First-principles data

HSE06 hybrid DFT gives Ga₂SbS₄ [I4/m] ((001)-plane biaxial strain: +1.6%) a volume of 25 Å³/atom.
DFT (PBEsol) predicts that Sn₂PbSi₅ [P4̄2m] (under uniaxial strain of -1.5% in the [001] direction) has a volume of 25 Å³/atom.
TM predicts that CaSn₂Te₃ [P3̄m1] has a volume of 32 Å³/atom.
HSE06 hybrid DFT predicts that RaSrMgMoO₆ [F4̄3m] has a volume of 13 Å³/atom.
LAK gives HfAuAg [I4mm] a volume of 19 Å³/atom.
optB88-vdW predicts that GeCl3 [R-3] has a volume of 30 Å³/atom.
HSE12 predicts that L12 TaCo₃ [Pm3̄m] has a volume of 11 Å³/atom. Measurements on it find a volume of 12.36 Å³/atom (diffraction).
SCAN+rVV10 gives YTi₂AlC [P4/mmm] a volume of 17 Å³/atom.
r2SCAN meta-GGA gives Na2MgHgF6 [R3] (-1% uniaxial strain along [1-100]) a volume of 13 Å³/atom.
DFT (PBEsol) predicts that Ca₂Sb [P4/nmm] has a volume of 30 Å³/atom. When Ca2Sb (I4mm) is measured, the volume is 30.04 Å³/atom (diffraction).
r2SCAN meta-GGA predicts that LaSc3S4 [Pm-3m] has a volume of 20 Å³/atom.
SevenNet-l3i5+D3(BJ) (machine-learned potential) predicts that ordered Mg₀.₂₅Hg₀.₇₅S₀.₂₅Se₀.₅Te₀.₂₅ [Cm] ((100)-plane biaxial strain: +1.2%) has a volume of 29 Å³/atom.
DFT (PBEsol) predicts that AgBi₃S₆ [P1̄] (under uniaxial strain of +0.8% in the [010] direction) has a volume of 24 Å³/atom.
PET-OMat-S (machine-learned potential) predicts that Al₂Se₂Te [I4₁md] (2 GPa) has a volume of 28 Å³/atom.
optB88-vdW gives IrNiCuAl₃ [P4mm] a volume of 13 Å³/atom.
rSCAN gives TiBiTe2 [P-6m2] a volume of 30 Å³/atom.
PET-MAD-S 1.6 (machine-learned potential) gives PtRh₂Cd [Cmmm] a volume of 15 Å³/atom.
HSE06 hybrid DFT predicts that La₃SbBi₂ [P3̄m1] has a volume of 36 Å³/atom.
HISS predicts that ZnGa2SiAs4 [I-42m] has a volume of 22 Å³/atom.
N12 gives Cs6OTe2 [Fm-3m] a volume of 43 Å³/atom.
PET-MAD-S 1.6 (machine-learned potential) predicts that LaTiN₂ [R3̄m] has a volume of 13 Å³/atom.
r2SCAN meta-GGA gives ScPtGa [P6̄m2] a volume of 17 Å³/atom.
SG4 gives Ba₂Zn [C2/m] a volume of 41 Å³/atom.
PET-OMAD-S (machine-learned potential) predicts that MgAg₂Cu [I4/mmm] ((110)-plane biaxial strain: -1.2%) has a volume of 15 Å³/atom.